| Crystal | Space group | Case | Functional | Remark | Calculated band gap [eV] | expt. |
|---|---|---|---|---|---|---|
| AsB₂GaSb₂ | Imm2, #44 | - | PBE | - | 0.39 | - |
| 6H-SiC | P63mc | - | PBE+D3(BJ) | - | 2.02 | band gap = 2.86 eV (α (mainly 6H), 298 K) |
| AsGa₆P₅ | Pmm2, #25 | - | PBE | - | 1.25 | - |
| AlSb | F-43m | on the lattice of GaSb | PBE | - | 1.25 | unstrained AlSb (F-43m): band gap = 1.58 eV (indirect) |
| HfN₂Zr | P6̄m2, #187 | +3.6% uniaxial deformation along [0001] | PBEsol | - | 0.00 | - |
| Al₂AsP | P4̄m2, #115 | - | PBE0 | - | 2.63 | - |
| Li2NaAs | Fm-3m | - | r²SCAN+D3(BJ) | - | 1.69 | - |
| Co₄Fe₅Ni | P4/mmm, #123 | in the unit cell of Fe₅Co₄Pt | PBEsol | - | 0.00 | - |
| SnGeSSe | Pm | - | LDA | - | 0.52 | - |
| Br₃CuPRb₄ | P6̄m2, #187 | under 0.5 GPa | PBEsol | - | 0.00 | - |
| lonsdaleite Ge | - | - | HSE06 | - | 0.29 | - |
| Pb3HfTi2O9 | Cmmm | - | WC | - | 2.07 | - |
| Bi₂GaO₆Sc | R3, #146 | uniaxial ε_[0001] = -1.5%, ε⊥ = 0 | GLLB-SC | - | 5.14 | - |
| SnGe | P63mc | +0.8% uniaxial strain along [11-20] | HSE06 | doubtful: the step to a band edge, which was taken from another method's bands, may not hold here | 0.00 | - |
| half-Heusler ZrNiSn | F-43m | - | TASK | - | 0.72 | band gap = 0.46 eV (activation of high-temperature resistivity) |
| rhombohedral MoS₂ | - | shear strain of +2.25% between the [0001] and [112̄0] directions | HSE06@PBE | - | 1.24 | - |
| GaN₄Y₃ | P4̄3m, #215 | - | PBEsol | - | 0.39 | - |
| Cd₄Pb₂S₃Se₃ | P3m1, #156 | - | PBEsol | - | 1.18 | - |
| zinc-blende GaSb | - | +1.5% uniaxial deformation along [110] | PBEsol | - | 0.00 | unstrained GaSb (F-43m): band gap = 0.67 eV (direct) |
| Al2B2N3As | P-6m2 | on the lattice of Al2B2N3P | HSEsol | - | 0.16 | - |
| layered α-AlLiO₂ | - | biaxially strained by +1% in the (0001) plane | HSE06@PBE | - | 8.02 | - |
| AuIn₃ | Pm3̄n, #223 | - | PBEsol | - | 0.00 | - |
| CdF₄Sr | P4/mmm, #123 | - | PBEsol | - | 3.98 | - |
| GaS | - | two-dimensional (2D) nanosheet | r2SCAN | - | 2.81 | - |
| CN₃Nb₃Ta | Pmm2, #25 | - | PBEsol | - | 0.00 | - |
| Al₃GdNi | I4mm, #107 | - | PW91 | - | 0.00 | - |
| zinc-blende CdTe | F4̄3m, #216 | +1.6% uniaxial deformation along [001] | HSE06 | - | 1.42 | unstrained CdTe (zinc blende, F-43m): band gap = 1.5 eV |
| BiSbO4 | Cmmm | +1.6% biaxial strain in the (001) plane | GW (G0W0 from PBE) | - | 1.84 | - |
| HfO₈Zr₃ | C222, #21 | (100)-plane biaxial strain: +3%, cell clamped out of plane | r2SCAN | - | 4.51 | - |
| F₆Fe₂LiNa | Amm2, #38 | AFM, alternating (100) planes | vdW-DF-cx | - | 0.00 | - |
| SnSi7 | R3 | at 1.5 GPa | PBEsol | - | 0.00 | - |
| TlGaSeTe | Cm | - | PBE+SOC | - | 0.00 | - |